Calculated properties

monoclinic AgCdGaTe3 (010) in Cm, 6.7-Å-thick slab by HISS+SOC (remark: doubtful: it includes the strain energy of another functional's geometry) → specific surface energy 0.27 J m⁻²
TiO2-II (110), 7.0-Å-thick slab by DFT-PBEsol → E_vac − E_VBM 7.54 eV; vs experiment: TiO2 (P42/mnm): ionisation energy = 8 eV ((110) face)
CrPd4 in I4/m by r2SCAN+SOC (remark: not the ground state) → density of states within about 0.2 eV of the Fermi energy 1.185 states/eV per atom, largest atomic spin magnetic moment 3.507 μB, maximum absolute m_orb over all atomic sites 0.030 μB
Ti5Rh4Pt in P4/mmm, (101) surface, 11.4 Å film by DFT-PBEsol → calculated band gap 0.00 eV
orthorhombic MnNiGe (001) in Pnma, 14.0-Å-thick slab by DFT-PBEsol → mean NN distance 2.365 Å, slab thickness between the outermost nuclei 12.66 Å, min. internuclear distance 2.275 Å
orthorhombic BaSr2MoN4 in Pmn21, O_N (site 1 of 3), 1 of 16 replaced by vdW-DF2 → calculated widest band gap in the vicinity of the Fermi level 1.763 eV, calculated gap between the highest occupied and lowest unoccupied levels 0.000 eV
Nb8As3P5 in Pmm2 by PET-MAD-S 1.6 (machine-learned potential) → ΔE_f -0.98 eV atom⁻¹
In5Ga3P4As4 in R3m by DFT-r2SCAN → unit cell dimension a 4.129 Å, unit-cell parameter c 81.23 Å
orthorhombic Nb2Co3Ag in Ama2 by DFT-r2SCAN → density of states within about 0.4 eV of the Fermi energy 1.160 states/eV per atom
tetragonal CaNi4Si2 (001) in P42/mnm, 7.2-Å-thick slab by SCAN+rVV10 → density of states within about 0.2 eV of the Fermi energy 0.575 states/eV per atom
tetragonal ScPtAu in I4mm by DFT-HSE06 → C44 60.26 GPa, polycrystalline Poisson's ratio ν (Hill average) 0.350
half-Heusler TiRhSb in F-43m by BEEF-vdW (remark: without LO-TO splitting) → highest optical phonon frequency at Γ 219 cm-1
monoclinic Y2ScZr3N6 (010) in C2/m, 14.7-Å-thick slab by DFT (LDA) → work function 2.86 eV
IrNi3Si2 in Pmc21, Fe substituting for Ni (next to 8 Ni and 5 Si), 1 in 12 by DFT-r2SCAN → unit cell dimension a 3.648 Å, b lattice parameter 6.912 Å, unit-cell parameter c 5.532 Å, average distance from the dopant site to its 13 nearest neighbors 2.647 Å, ΔV/V (per-atom volumes) 0.581 %
tetragonal Sr2Ca (110) in I4/mmm, 14.5-Å-thick slab by HSE12 → calculated band gap 0.00 eV
monoclinic Ir2Co (100) in C2/m, 14.0-Å-thick slab by r2SCAN+rVV10 → total magnetic moment per atom 0.94 μ_B/atom
rhombohedral Ti4Ru3 in R-3 by DFT (LDA) (remark: doubtful: the average over energy may be far from the value at the Fermi level itself, and can even change the other way) → density of states within about 0.4 eV of the Fermi energy 0.694 states/eV per atom
orthorhombic Pb4CdS5 in Immm by DFT-r2SCAN → calculated widest band gap in the vicinity of the Fermi level 0.862 eV, calculated gap between the highest occupied and lowest unoccupied levels 0.862 eV
palmierite-type Ba3Nb2O8, Hf_Nb, 1 of 4 replaced by PET-OMat-S+D3(BJ) (machine-learned potential) → energy of substitution 0.63 eV
orthorhombic Nb5Te in Cmmm by DFT-r2SCAN → volume 18.5 Å3/atom
orthorhombic La2SnSe5 (100) in Pbam, 4.0-Å-thick slab by DFT-r2SCAN → E_vac − E_CBM 5.03 eV
SrLaPd2As2 in P-3m1 by DFT-PBEsol (remark: without LO-TO splitting) → highest optical phonon frequency at Γ 219 cm-1
GeAsSe, Si_As in a sheet, 1 of 12 replaced by DFT-r2SCAN (remark: doubtful) → work function 5.25 eV
triclinic In2Al2AsSb3 in P1 by HSE12s → calculated minimum direct energy gap 0.808 eV, direction-averaged hole mass m_h (harmonic mean) 0.146 m_e